LDA run on Li2CdSiSe3Te [Cm, No. 8], at p = 0.5 GPa finished: calculated bandgap energy = 1.3 eV
r²SCAN run on Sr3Fe2SnS9 [P-3m1, No. 164] finished: N(E) within ~0.4 eV of E_F = 0.550 states/eV per atom, spin polarisation near the Fermi level = -17.03 %, largest local spin magnetic moment μ_spin = 2.857 Bohr magnetons
DD-RSH-CAM run on tungstenite (WS2) [P6_3/mmc, No. 194], strained +2.4% in shear between [11-20] and [1-100] finished: calculated bandgap energy = 1.7 eV; vs observed: unstrained WS2 (layer-type, P63/mmc): band gap = 1.35 eV
GGA-PBEsol run on Al5P2AsSb2 [Imm2, No. 44], at p = 6 GPa (remark: doubtful) finished: average electron effective mass = 0.44 m_0
GGA-PBEsol run on Bi4As3Se [Pm] (remark: without LO-TO splitting) finished: highest-frequency Γ mode without LO–TO splitting = 166 cm-1
rVV10 run on C4H6Cl10Ge4 [P-1], -1% uniaxial strain along [010] finished: strain energy = 0.060 meV per atom, uniaxial tensile stress (negative in compression) = -0.076 GPa
r²SCAN run on NaLi2Rh3S6 [R-3, No. 148] finished: reciprocal of the direction-averaged inverse hole effective mass = 1.329 m_0
r²SCAN run on body-centered cubic Nb finished: volume = 18 A^3/atom; vs observed: volume = 18.56 Å³/atom (diffraction)